* ScTi₅N₃ (Pmn2₁): r²SCAN cell volume per atom 13 Å³ per atom
* TlPa₂O₆ (P-3m1): r2SCAN+rVV10 cell volume per atom 14 Å³ per atom
* Si₃O₃(PO₄)₂ (P-1): r2SCAN+rVV10 cell volume per atom 13 Å³ per atom
* Sr₂MgHgP₂F₂ (P-4m2): r2SCAN+rVV10 cell volume per atom 20 Å³ per atom
* Zn₃Sc₃N₅ (P6₃/mmc): r²SCAN cell volume per atom 11 Å³ per atom
* Bi-II: r2SCAN+rVV10 cell volume per atom 33 Å³ per atom; vs lab value: Bi (R-3m): volume = 34.99 Å³/atom (4 K, diffraction)
* Cs2NiO4 (Pnma): r²SCAN cell volume per atom 21 Å³ per atom
* ZnO (I4/m): HSE06 cell volume per atom 14 Å³ per atom; vs lab value: ZnO (P63mc): volume = 11.90 Å³/atom (293 K, diffraction)
* BaLaPdPt (Pmmn): r2SCAN+rVV10 cell volume per atom 27 Å³ per atom
* K2PbI4 (Pbam): HSEsol cell volume per atom 47 Å³ per atom
* LiPr₂BN₂Te₂ (C2): r2SCAN+rVV10 cell volume per atom 22 Å³ per atom
* BaLa₉Ge₂S₈ (R-3m): r²SCAN cell volume per atom 27 Å³ per atom
* FeIr2Be (Fm-3m): r²SCAN cell volume per atom 12 Å³ per atom
* Sc₆AsSe₅ (C2/m): r2SCAN+rVV10 cell volume per atom 20 Å³ per atom
* Pt₄Cu (I4/m): r²SCAN cell volume per atom 15 Å³ per atom
* Mg₃Ge₂Nb₂O₁₂ (P-1): r2SCAN+U cell volume per atom 12 Å³ per atom